Compound; Space group; Case; experimental value; Theory; Result
monoclinic Ba₂BrIN₆; Pm; -; -; r²SCAN; mean atomic volume 21.9 Å3/atom
triclinic Ag₃BrCl₂Te₆; P1; -; -; PET-OMat-S (machine-learned potential); mean atomic volume 30.5 Å3/atom
tetragonal Ba₂O₆PbTi; P4/mmm; constrained to the Ba₂TiRuO₆ lattice; -; r²SCAN; calculated lowest direct bandgap 1.928 eV
Cs4Au2SbP; Amm2; -; -; r²SCAN; ΔH_f -0.61 eV per atom
tetragonal CoGeLa; P4/nmm; opposite spins on successive (001) layers; -; vdW-DF-cx; "average DOS within approximately ±0.4 eV of the Fermi level 0.784 states/eV per atom; maximum site-projected spin moment 0.434 Bohr magnetons"
monoclinic triiron tetrasulfide; C2/m; constrained to the Fe₃Se₄ lattice; unstrained Fe3S4 (Fd-3m): ordered moment = 3 μB (for Fe, 10 K, neutron powder diffraction); PBEsol; "average DOS within approximately ±0.2 eV of the Fermi level 0.860 states/eV per atom; DOS spin polarization near E_F -33.68 %; maximum site-projected spin moment 1.384 Bohr magnetons"
tetragonal CoScTiZn; P4mm; -; -; PBEsol; "average DOS within approximately ±0.2 eV of the Fermi level 0.923 states/eV per atom; average electron speed at the Fermi level 2.472 10⁵ m/s; DOS spin polarization near E_F -4.95 %; maximum site-projected spin moment 0.245 Bohr magnetons"
monoclinic CdCu₂Pt₄Sc₈Zn; P2/m; (001) in-plane biaxial strain of -2.4%; -; r2SCAN+SOC; calculated bandgap 0.00 eV